Simulation summary

## rutile GeO2 [P42/mnm], at 15 GPa
PBEsol results
lowest optical phonon at the zone centre (negative if imaginary): 117.5 cm⁻¹
mean electronic relative permittivity: 4.143
long-wavelength refractive index (mean over directions): 2.035
birefringence (extraordinary less ordinary index): 0.078
observed: GeO2 (P42/mnm) at ambient pressure: electronic permittivity = 4.4 (along c); GeO2 (crystalline, 6-coordinated Ge, P42/mnm) at ambient pressure: refractive index = 2.016 (at 589 nm, mean over crystal directions if anisotropic); GeO2 (hexagonal, P3121) at ambient pressure: size of the birefringence = 0.04

## Mg3SSeTe [P3m1, trigonal]
PBE results
mean electron effective mass: 0.22 m_e